First-principles data

MgSO₄ (I4₁/amd, tetragonal) by HSE06 hybrid DFT → lattice parameter a 6.606 Å, unit cell dimension c 5.666 Å, ρ_calc 3.233 g/cm3, average nearest-neighbour interatomic distance 1.594 Å, shortest nearest-neighbor distance 1.473 Å [measured: MgSO4 (orthorhombic, Cmcm): density = 2.96 g/cm³]
DyCu4In (F-43m), Cd substituting for In, 1 in 4 by DFT (PBEsol) → lattice parameter a 7.123 Å, average nearest-neighbor distance at the 16-coordinate dopant site 2.975 Å, change in cell volume per atom -0.225 %
Fe₇PtNi₆ (P4/mmm, tetragonal), Co_{Ni} (site 2 of 3), 16.7% Co substitution by DFT (PBEsol) → lattice parameter a 2.535 Å, unit cell dimension c 24.45 Å, average nearest-neighbor distance at the 12-coordinate dopant site 2.485 Å, change in cell volume per atom -0.011 %
Sc₂Zn₃Al (P6₃/mmc, hexagonal) by r2SCAN meta-GGA → lattice parameter a 5.266 Å, unit cell dimension c 8.409 Å
Mg2Cd5STe6 (Cm) by r2SCAN meta-GGA → lattice parameter a 32.53 Å, b-axis length 4.551 Å, unit cell dimension c 6.393 Å
hexagonal Ga₂S₃, Cu_{Ga} (site 1 of 2), 1 out of 12 by HSE06 hybrid DFT → lattice parameter a 6.492 Å, unit cell dimension c 18.10 Å, average nearest-neighbor distance at the 4-coordinate dopant site 2.357 Å, change in cell volume per atom -1.137 %
CdSb2 (I4122), Te substituting for Sb, 1 in 16 by r2SCAN meta-GGA → lattice parameter a 8.694 Å, unit cell dimension c 5.168 Å, average nearest-neighbor distance at the 4-coordinate dopant site 2.984 Å, change in cell volume per atom 1.339 %
U₂Pd₂In (P4/mbm, tetragonal) by DFT (PBEsol) → lattice parameter a 7.463 Å, unit cell dimension c 3.771 Å, ρ_calc 12.71 g/cm3, average nearest-neighbour interatomic distance 2.841 Å, shortest nearest-neighbor distance 2.826 Å [measured: a = 7.637, c = 3.752 Å (tetragonal U3Si2-type, single crystal, diffraction)]
Ca₂Cu₃O₅ (Cmmm, orthorhombic), Ag_{Ca}, 1 out of 8 by r2SCAN meta-GGA → lattice parameter a 3.835 Å, b-axis length 19.05 Å, unit cell dimension c 3.222 Å, average nearest-neighbor distance at the 8-coordinate dopant site 2.615 Å, change in cell volume per atom 0.362 %
MgV2O4 (I41/amd), Zn substituting for V, 1 in 8 by r2SCAN meta-GGA → lattice parameter a 5.897 Å, unit cell dimension c 8.515 Å, average nearest-neighbor distance at the 6-coordinate dopant site 2.100 Å, change in cell volume per atom 0.750 %
IrSn₂ (Fm3̄m, cubic), Be_{Sn}, 6.25% Be substitution by r2SCAN meta-GGA → lattice parameter a 6.323 Å, average nearest-neighbor distance at the 4-coordinate dopant site 2.714 Å, change in cell volume per atom -2.006 %
ordered PtSe₁.₆Te₀.₄ (P3̄m1, trigonal) by r2SCAN+D3(BJ) → lattice parameter a 3.800 Å